Calculated properties

* BiSbSe₃, 2D slab, strained +2% along both in-plane axes: DFT-PBE electron affinity 5.31 eV
* wurtzite GaN, (101̄0) in-plane biaxial strain of +1.6%: Tersoff (force field) lowest optical phonon at the zone centre (negative if imaginary) 154.4 cm⁻¹
* orthorhombic HfSn₃O₈ in Pmmm, no. 47: PW91 calculated smallest direct gap 1.136 eV
* triclinic NaMnO₂ in P1̄, no. 2, (001) in-plane biaxial strain of -1.2%: DFT-PBEsol net moment 0.00 μB per atom
* rhombohedral YSc₂In₂N₅ in R3m, no. 160, (0001) in-plane biaxial strain of -1.5%: DFT-PBE calculated smallest direct gap 1.599 eV
* wurtzite GaP in P6₃mc, no. 186, [0001] axis strained uniaxially by -2.4%: DFT-PBEsol volume 19.7 Å³ per atom [measured: unstrained GaP (F-43m): volume 20.24 Å³/atom (diffraction)]
* monoclinic VPtS₄ in C2/m, no. 12: PET-OMat-S (machine-learned potential) (remark: doubtful: it includes the strain energy of another functional's geometry) energy of formation -0.49 eV per atom
* PbCdS2 in P4/mmm: DFT-PBEsol density of states within about 0.2 eV of the Fermi level 0.139 states/eV per atom